Simulation summary

crystal  symmetry  system  theory  result  experiment
tetragonal BeZnGe2N4  I-4  under 3 GPa pressure  HISS+SOC  calculated E_gap 4.82 eV  -
trigonal W2STe3  P-3m1  -  DFT-HSE06  average electron effective mass 0.52 m0  -
Mg2CdZnO4  Cm  +1% biaxial strain in the (001) plane  DFT-PBEsol  cell volume per atom 12.9 Å³/atom  -
rhombohedral Ba3In4O9  R-3  at the lattice parameters of Ba3Sc4O9  DFT-r2SCAN  mean nearest-neighbour (NN) spacing 2.214 Å; average nearest-neighbor distance at the 6-coordinate In site 2.144 Å  -
K2HSeI  P21/m  -  DFT-PBEsol  hole conductivity effective mass (directional harmonic mean) 1.321 m0; polycrystalline shear modulus in the Voigt-Reuss-Hill approximation 5.61 GPa; Young's modulus E in the Hill approximation 14.65 GPa; frequency of the highest optical mode at Γ in the computed cell 2267 1/cm; Poisson's ratio (Hill) 0.305; longitudinal wave velocity of the polycrystalline aggregate 2.600 km/s  -
rhombohedral La2Ir3Ga  R-3m  -  PET-OMat-S (machine-learned potential)  lowest zone-centre optic mode frequency (negative when imaginary) 58.95 1/cm  -
trigonal SrMgCu2Zn2  P-3m1  -  optB88-vdW  mean density of states in a window of roughly ±0.2 eV centred on EF 0.447 states/eV per atom  -
double perovskite Cs2AgSbBr6  Fm-3m  -  DFT-HSE06  cell volume per atom 36.2 Å³/atom  -
monoclinic Cs2SrSn2Se2S2  C2/m  -  DFT-r2SCAN  lowest zone-centre optic mode frequency (negative when imaginary) 28.01 1/cm; average high-frequency dielectric constant 5.297; directionally averaged long-wavelength refractive index 2.301  -
tetragonal LaRh2B2O  I4/mmm  -  r2SCAN-L  mean density of states in a window of roughly ±0.2 eV centred on EF 0.358 states/eV per atom  -
monoclinic Sr4Mg2Sb3As  Cm  -  DFT-PBEsol  longitudinal wave velocity of the polycrystalline aggregate 3.865 km/s; S-wave velocity of the polycrystalline material 2.218 km/s; Debye temperature (elastic) 231.2 K  -
C16 Zr2Ni  I4/mcm  +1.5% axial strain in the [110] direction  DFT-HSE06  cell volume per atom 18.3 Å³/atom  unstrained Zr2Ni (I4/mcm): volume = 18.47 Å³/atom (diffraction)